LaB4 [P4/mbm] by vdW-DF2 → volume 12 Å³ per atom [lab value: volume 11.21 Å³/atom (diffraction)]
Ba₃V₄O₁₃ [#15] by DFT-HSE06 → static dielectric constant 10 [lab value: static permittivity 9.6 (polycrystal, microwave dielectric measurement)]
Y-124 (Y124) by HSEsol → calculated band gap 0.9 eV
cubic perovskite thallium manganese chloride by vdW-DF3-opt2 → formation energy -1.2 eV per atom
rock-salt lithium iodide by BEEF-vdW → formation energy -1.2 eV per atom [lab value: formation enthalpy -271.1 kJ/mol (NaCl type, 298 K)]
Ca2N [R-3m] by PBE+D3 → elastic constant C33 61.5 GPa, elastic constant C44 4.3 GPa, elastic constant C66 38.3 GPa
titanium oxybromide (TiOBr) [#59] by DFT-r2SCAN → calculated band gap 0.3 eV [lab value: band gap 1.65 eV (bulk)]
mercury telluride (HgTe) [#216] by rev-vdW-DF2 → TO phonon at Γ 102 cm⁻¹ [lab value: zone-centre TO phonon 116 cm⁻¹]
Cr3C2 [Pnma] by HSE06+D3 → formation energy 0.2 eV per atom [lab value: formation enthalpy -85.35 kJ/mol]
NiCr2O4 [Fd-3m] by BEEF-vdW → net magnetic moment 0.6 μB per atom [lab value: saturation moment per atom 0.0471 μB (spinel, 4 K)]
V [Im-3m] by r²SCAN+rVV10 → isotropic shear modulus 30.8 GPa, isotropic Young's modulus 87.8 GPa, isotropic Poisson's ratio 0.426, elastic constant C11 286 GPa, elastic constant C12 154 GPa, elastic constant C13 154 GPa [lab value: shear modulus 46.09 GPa (bcc), Young's modulus 127 GPa, Poisson's ratio 0.365 (isotropic mean value), C11 229 GPa (single crystal, 300 K), C12 118.7 GPa (bcc, single crystal, 298 K)]
M'-type yttrium tantalate, on the r2SCAN structure by QSGW → calculated band gap 7.5 eV [lab value: optical gap 5.1 eV (at an unstated temperature, from absorption and luminescence, on a powder)]